First-principles data

Formula, Space group, System, Functional, Remark, Result, measured
RhIrO₄, Pmn2₁, +0.75% [100] uniaxial strain, GGA-PBEsol, -, unit-cell parameter a 3.148 Å; lattice constant b 8.924 Å; lattice parameter c 4.467 Å; density ρ 9.503 g/cm³; average nearest-neighbor distance 1.943 Å; shortest Rh–X distance (X in the first shell) 1.935 Å, -
MnCo₂Ni, Pmm2, -, PET-OMat-S (machine-learned potential), without LO-TO splitting, maximum zone-center phonon frequency (no LO-TO splitting) 265 cm-1, -
Sc2AlN3, C2/m, -, SevenNet-0 (machine-learned potential), -, volume per atom 11 Å^3/atom, -
Ag₂PbPBr, Cmmm, -, PW91, -, D(E) averaged from about 0.2 eV below to about 0.2 eV above EF 0.326 states/eV per atom, -
CoPt₂Ni₉, P4/mmm, -, GGA-PBEsol, doubtful: it includes the strain energy of another functional's geometry, ΔEf 0.0 eV/atom, -
NaInSi₂O₆ pyroxene, -, -, SCAN, -, calculated band gap Eg 4.3 eV, -
cadmium(II) chloride, R3̄m, +1.5% [11̄00] uniaxial strain, HSE06@PBE, -, calculated band gap Eg 4.7 eV, "unstrained CdCl2 (R-3m): band gap 6.4 eV (single crystal, near-normal-incidence reflectance)"
hexagonal cadmium selenide, -, "+1.6% equibiaxial strain in (0001), other strain components zero", bond-order (force field), without LO-TO splitting, maximum zone-center phonon frequency (no LO-TO splitting) 218 cm-1, -
rutile stannic oxide, -, -, GGA-PBE, -, G_Hill 79.34 GPa; modulus of elasticity (Hill average) 203.1 GPa; c11 186.4 GPa; c12 128.3 GPa; c13 110.2 GPa, "shear modulus 98 GPa (polycrystal, 293 K), Young's modulus 262 GPa (single crystal, Voigt-Reuss-Hill average of ultrasonic elastic constants), C11 261.7 GPa (single crystal), C12 177 GPa (single crystal, ultrasonic pulse superposition), C13 156 GPa (single crystal, ultrasonic pulse superposition)"
InAuO, P4̄2m, -, GGA-PBEsol, -, ΔEf -0.1 eV/atom, -
MoPAs, Cmc2₁, +2.4% [100] uniaxial strain, GGA-PBE, -, volume per atom 16 Å^3/atom, -
TaNBr, Cmmm, at 6 GPa, GGA-PBE, -, D(E) averaged from about 0.2 eV below to about 0.2 eV above EF 0.413 states/eV per atom, -
CaTiFe₄, F4̄3m, -, MACE-MPA-0 (machine-learned potential), -, volume per atom 15 Å^3/atom, -
sodium selenide, P6₃/mmc, at a pressure of 0.5 GPa, WC, -, electron band mass 0.17 m_e, -
SrTiO3, P63/mmc, -1% uniaxial strain along [1-100], r2SCAN meta-GGA, -, unit-cell parameter a 5.539 Å; lattice parameter c 13.77 Å; density ρ 4.963 g/cm³; average nearest-neighbor distance 2.078 Å; shortest Sr–X distance (X in the first shell) 2.639 Å; longest Sr–X distance (X = first-shell neighbor) 2.888 Å, unstrained SrTiO3 (Pm-3m): density 5.122 g/cm³ (293 K)
IrCoNiAl, F4̄3m, -, GGA-PBE, -, lowest q = 0 optical phonon frequency ν_opt (minus sign if imaginary) 161.2 cm-1, -